Compound; Symmetry; System; Functional; Result; expt.
ordered Mg0.75Cd0.25; Pm-3m; [001] axis strained uniaxially by +2.4%; PBEsol; min. optical phonon freq. at Γ (imag. as negative) 116.0 cm-1; -
Sc2InAlO6; P-6m2; -; SevenNet-0 (machine-learned potential); min. optical phonon freq. at Γ (imag. as negative) -118.1 cm-1; -
HfTi3Si3Ge; Pm; -; PET-OMAD-S (machine-learned potential); min. optical phonon freq. at Γ (imag. as negative) 120.5 cm-1; -
CaF2; Fm-3m; applied [001]–[110] shear of +6.75%; revPBE; "min. optical phonon freq. at Γ (imag. as negative) 173.1 cm-1; mean clamped-ion dielectric constant 2.221; zero-frequency electronic refractive index (directional average) 1.490"; unstrained CaF2 (fluorite, Fm-3m): electronic permittivity = 2.05 (300 K, FT-IR reflectivity and transmittance with Lorentz fit), refractive index = 1.42 (polycrystal, at 2000 nm)
MgZn2O3; I-4m2; biaxially strained by -2.4% in the (001) plane; PBEsol; min. optical phonon freq. at Γ (imag. as negative) 110.7 cm-1; -
delafossite CuInO2; R-3m; +2.25% biaxial strain in the (11-20) plane, other dimensions held; PET-OMAD-S (machine-learned potential); min. optical phonon freq. at Γ (imag. as negative) 117.9 cm-1; -
α-LiAlO2; R-3m; [0001] axis strained uniaxially by -0.5%; r²SCAN; "min. optical phonon freq. at Γ (imag. as negative) 264.1 cm-1; mean clamped-ion dielectric constant 2.912"; -
HfCo5NiGe6; Cmm2; -; SevenNet-l3i5 (machine-learned potential); min. optical phonon freq. at Γ (imag. as negative) -58.82 cm-1; -